First-principles data

CsPbBr$_2$Cl (P4/mmm, no. 123) / r²SCAN / a 5.955 angstrom / unit cell dimension c 5.659 angstrom / density 4.430 g/cc / average nearest-neighbor distance ⟨d$_{NN}$⟩ 3.144 angstrom / shortest center-to-vertex distance in the Cl coordination polyhedron 2.829 angstrom / longest Cl–neighbour distance in the first coordination sphere 2.829 angstrom
In$_4$BP$_5$ (Cm, no. 8), -2% biaxial strain in the (001) plane / r²SCAN / hole effective mass (harmonic mean over directions) 0.176 mₑ / strain energy per atom 7.768 meV per atom / average in-plane stress (σ$_{xx}$ + σ$_{yy}$)/2 (tensile > 0) -2.754 GPa
AuCoSn$_2$ (Imm2, no. 44) / PET-OMat-S (machine-learned potential) / compression modulus 95 GPa
Rh$_2$S$_3$ (R$\bar{3}$c, no. 167), at 1.5 GPa / GGA-PBE / relative volume variation -1.026 %
MgGeO$_3$ (P4mm, no. 99) / MACE-MPA-0+D3(BJ) (machine-learned potential) / cell volume per atom 11.2 Å³/atom [lab value: MgGeO3 (C2/c): volume 10.88 Å³/atom (293 K, diffraction)]
Al$_3$As$_2$Sb (Imm2, no. 44), +2% biaxial strain in the (001) plane / GGA-PBE / cell volume per atom 26.3 Å³/atom
HfS3 (P21/m) / CHGNet 0.3.0+D3(BJ) (machine-learned potential) / cell volume per atom 19.5 Å³/atom
Zn$_3$GeTe (Pmmm, no. 47) / LDA / density 6.260 g/cc / average nearest-neighbor distance ⟨d$_{NN}$⟩ 2.513 angstrom / a 4.152 angstrom / b 4.881 angstrom / Ge-site bond length averaged over the 6 nearest neighbours 2.460 angstrom
Ge$_2$Si$_4$C (Cm, no. 8) / LDA / cell volume per atom 17.1 Å³/atom
NbP (P6$_3$/mmc, no. 194), on the lattice of VP / LDA / average nearest-neighbor distance ⟨d$_{NN}$⟩ 2.356 angstrom / Nb-site bond length averaged over the 6 nearest neighbours 2.356 angstrom
Cd4S3Se (Amm2), +1.5% uniaxial strain along [010] / GGA-PBE / strain energy per atom 0.742 meV per atom / σ$_{uniaxial}$ (tensile > 0) 0.685 GPa
AuAgSn8 (C222), -0.75% biaxial strain in the (001) plane / GGA-PBEsol (remark: doubtful) / density of states within about 0.2 eV of the Fermi energy 0.448 states/eV per atom / strain energy per atom 0.713 meV per atom